Calculated properties

## V2CrFe (Fm-3m)
r2SCAN+rVV10 results
remark: doubtful: a missing or small moment may come from starting with too little spin, or none
atomic volume: 11.7 Å^3/atom

## niobium arsenide (NbAs) (Cmcm, #63)
HSE06 results
atomic volume: 16.9 Å^3/atom
measured: NbAs (I41md): volume 17.39 Å³/atom (diffraction)

## MgTe (F-43m)
r2SCAN+D3(BJ) results
atomic volume: 33.1 Å^3/atom
measured: MgTe (P63mc): volume 32.42 Å³/atom (diffraction)

## C20H10N2 (P-1), at 6 GPa
rVV10 results
remark: doubtful: the cell isn't fully relaxed
atomic volume: 8.2 Å^3/atom
measured: C20H10N2 (P-1) at ambient pressure: volume 10.24 Å³/atom (100 K, diffraction)

## AgCoCuNi (Pmm2, #25)
LDA results
atomic volume: 11.8 Å^3/atom

## Pd3Ni2 (C2/c), no spin
r2SCAN results
atomic volume: 13.2 Å^3/atom

## Co4MoRhRuTa (Amm2, #38), uniaxial [100] strain of +3%
HSE06 results
atomic volume: 12.4 Å^3/atom

## high quartz (silica), uniaxial [0001] strain of +2.4%
MACE-MPA-0 (machine-learned potential) results
atomic volume: 14.0 Å^3/atom
measured: unstrained SiO2 (P6222): volume 13.23 Å³/atom (diffraction)